Computed values

Crystal  Symmetry  System  Method  Remark  Result  experimental value
Cu4Ga3AlSe8  P1  -  GW (G0W0 from r2SCAN)  -  calculated bandgap energy 1.59 eV  -
FeNi2Pd8  C2/m  -  r²SCAN  -  mean Fe Bader volume 10.6 Å³; mean Ni Bader volume 11.1 Å³; mean Pd Bader volume 15.3 Å³  -
Ca2NiIrO6  C2/m  -  r²SCAN  -  θ_CW -110 K  -
rhombohedral germanium monotelluride  -  -  BEEF-vdW  -  elastic stiffness c33 22.8 GPa; elastic stiffness c44 18.3 GPa; elastic stiffness c66 27.1 GPa  -
Ba4Sb6O19  I23  Nd atom occupying a Ba lattice site (Nd(Ba)), optimal growth conditions for forming the defect  r2SCAN with HSE06 band edges  further charges may be stable  ΔH_f (E_F = E_VBM + E_g/2) 0.56 eV  -
CrFe2PtN  P4/mmm  -  r2SCAN + spin-orbit coupling  -  Fe orbital magnetic moment (spin quantization axis along c) 0.065 Bohr magnetons; N orbital magnetic moment (spin quantization axis along c) 0.007 Bohr magnetons; Cr orbital magnetic moment (spin quantization axis along a) 0.001 Bohr magnetons; Fe orbital magnetic moment (spin quantization axis along a) 0.051 Bohr magnetons  -
NaLiIrCl6  P-31c  -  r²SCAN  -  absolute value of the spin moment μ_S at the Ir site (SOC included) 0.07 Bohr magnetons; net spin magnetic moment including spin–orbit interaction 0.13 μB per formula unit  -
InTa6Cl18  R-3  -  HSE06  -  calculated bandgap energy 0.69 eV  -
Ba2Sr6Ca  C2/m  -  r²SCAN  -  total DOS at the Fermi energy 0.32 per eV per atom; Sommerfeld parameter γ from the bare DOS at E_F 6.84 mJ/(mol K²)  -
C17H12N2O  P-1  -  r2SCAN+rVV10 shifted to the HSE06 gap  -  Abbe number (ν_d) 6.6  -
AgCuIn2Te4  I-4  -  GW (G0W0 from r2SCAN)  -  calculated bandgap energy 0.96 eV  -
BaAu2SnSb  I-4m2  -  r2SCAN+rVV10  -  magnitude of e²qQ/h at the Au site 169 MHz; highest Au NQR frequency 85.4 MHz  -
alpha-quartz germania  -  vacancy–vacancy complex (Vac(O)–Vac(O))  HSE06  v_O–v_O(+2) may not be converged  μ_spin(q = +2) 0 Bohr magnetons  -
V5Fe4Zn  P4/mmm  -  r2SCAN + spin-orbit coupling  -  magneto-crystalline anisotropy energy density K_MCA 0.16 MJ/m³; MAE 0.015 meV per magnetic atom  -
LiBaPt2Sn2  P-3m1  -  r²SCAN  -  quadrupole asymmetry parameter for platinum 0.00  -
CaLaCo  P-3m1  -  r²SCAN  -  occupation n_5d per La atom 2.4; barycentre of the filled part of the La 5d band referenced to the Fermi energy -1.66 eV; occupation n_4f per La atom 0.1; barycentre of the filled part of the La 4f band referenced to the Fermi energy -1.61 eV; occupation n_3d per Co atom 7.8; barycentre of the filled part of the Co 3d band referenced to the Fermi energy -2.53 eV  -
cobalt diphosphide  P2_1/c  geometry optimized with r2SCAN  G0W0 from r2SCAN  -  calculated bandgap energy 0.80 eV  band gap = 0.34 eV (powder, temperature dependence of resistivity)
La3RhPt  P21/m  -  r²SCAN  -  principal EFG component V_zz at the Pt site 12.1 ×10²¹ V/m²; quadrupole asymmetry parameter for platinum 0.54  -
Cs2AuTaS4  Fddd  -  r2SCAN+rVV10  -  magnitude of e²qQ/h at the Au site 183 MHz; highest Au NQR frequency 91.8 MHz; quadrupole asymmetry parameter for tantalum 0.08  -
TlCu2Br8  P-1  -  r2SCAN+rVV10  -  calculated bandgap energy 0.51 eV  -
Ti0.8Si0.2O1.71N0.19/GaN stack  -  -  r²SCAN  a learned potential made the glass  mass density of the insulator 2.938 g/cm³; optical permittivity of the dielectric 4.017  -
AgBi3O6  P2/m  -  GW (G0W0 from r2SCAN)  -  calculated direct gap E_g^dir 1.58 eV; calculated band gap including spin-orbit coupling 1.47 eV; calculated minimum direct band gap with spin-orbit coupling 1.56 eV  -
Zr2NiAs2  P6_3/mmc  p-type carriers  r2SCAN + spin-orbit coupling  The undoped crystal's own electrons and holes change the coefficient by 10 μV/K or more up to 10²¹ per cm³ at 300 K, up to 10²¹ at 600 K and up to 10²¹ at 900 K, and the second set's often at heavier doping and lower temperature too. Those values, of which some even have their sign reversed, hang on the overlap, and on giving electrons and holes the same relaxation time. r2SCAN can close a real gap. HSE06 gives these bands no gap  Seebeck coefficient α for a doping density of 1e+21/cm³ at 900 K -8 μV/K  -
Sc8MgIr2  C2/m  Mössbauer hyperfine parameters of 193Ir  r²SCAN  -  ΔE_Q(Ir) -4.82 mm/s; principal EFG component V_zz at the Ir site -31.2 ×10²¹ V/m²; quadrupole asymmetry parameter for iridium 0.07  -